Computed values

1. KSrCa$_3$Co$_8$GaGe$_7$ (001) surface (space group I4mm): r2SCAN+rVV10 E$_{surf}$ 0.26 J/m^2
2. BeGaB$_3$O$_7$ (131) surface (space group C2/m): r²SCAN E$_{surf}$ 1.07 J/m^2
3. LuScN$_2$ (space group R$\bar{3}$m): r²SCAN atomic volume 12.4 A^3/atom
4. CsZr$_{12}$Si$_{12}$Te$_7$Se$_5$I (space group Amm2): r²SCAN enthalpy of formation -1.05 eV/atom
5. Mg$_2$MnN$_2$ (space group C2/m): r2SCAN+rVV10 atomic volume 11.8 A^3/atom
6. Mg$_3$Ni$_5$Pt (11$\bar{2}$0) surface (space group R$\bar{3}$m): r²SCAN E$_{surf}$ 1.82 J/m^2
7. BaLaGaTaN3 (space group Cmcm): r²SCAN G 51 GPa, Young's modulus E 130 GPa
8. ZrIr (space group P2$_1$/m): r²SCAN volumetric mass density 12.99 g/cm³, energy relative to competing phases 30 meV per atom, cohesive energy of the solid 7.35 eV/atom, Fermi-level density of states 0.54 per eV per atom
9. famatinite (Cu$_3$SbS$_4$): r²SCAN net magnetic moment μ 0.00 μB per atom
10. Ti$_3$Tc$_2$Cd (space group P4/mmm): r²SCAN net magnetic moment μ 0.00 μB per atom
11. Ba$_2$Ru$_3$Ge$_3$ (space group P6$_3$/mcm): r2SCAN+rVV10 maximum local magnetic moment 0.65 μ_B, J$_s$ 0.00 T, magnitude of the spin polarisation of the Fermi-level density of states 0.00 %, energy of the lowest non-ferromagnetic order relative to the ferromagnetic state -10 meV per magnetic atom
12. PtSeO3 (space group C2/m): r2SCAN+rVV10 bulk modulus B 50 GPa
13. TiCd$_3$ (space group P$\bar{6}$m2): r2SCAN+rVV10 enthalpy of formation 0.01 eV/atom
14. Sc2ZrTaOs4 (space group P4/mmm): r²SCAN net magnetic moment μ 0.00 μB per atom
15. Bi$_8$PdO$_8$Br$_{12}$ (space group C2/m): r2SCAN+rVV10 atomic volume 22.1 A^3/atom
16. LaIrSi (space group P2$_1$3): r²SCAN bulk modulus B 118 GPa
17. Be3B2O3N2 (space group R3m), (01-12) surface: r²SCAN (remark: may be polar) E$_{surf}$ 2.25 J/m^2
18. β-calcium chromite: r²SCAN enthalpy of formation -2.73 eV/atom; vs measured: formation enthalpy = -1830 kJ/mol (298 K, thermochemical tables)
19. WP$_8$O$_{14}$ (space group R$\bar{3}$m): r²SCAN enthalpy of formation -1.84 eV/atom
20. Rb$_2$Ba$_{10}$Si$_4$O$_{19}$ (space group P4/m): r²SCAN enthalpy of formation -2.99 eV/atom
21. TaRh$_5$Bi$_2$ (space group I4/mmm): r2SCAN, with faces that a learned potential relaxed and DFT didn't 5 nm particle formation energy from slabs optimized with a machine learning potential rather than DFT -0.068 eV/atom
22. V$_3$AuC$_2$ (space group P6$_3$/mmc), non-spin-polarized: r²SCAN enthalpy of formation -0.49 eV/atom
23. Sr$_2$Si$_3$O$_8$ (space group P2$_1$/c): r²SCAN hole self-trapping energy 1.26 eV, depth of the in-gap state of the self-trapped hole 2.84 eV, O-centered hole polaron level depth 2.84 eV
24. Ba$_8$Sc$_3$HfTa$_4$O$_{24}$ (space group Pm$\bar{3}$m): r²SCAN atomic volume 14.0 A^3/atom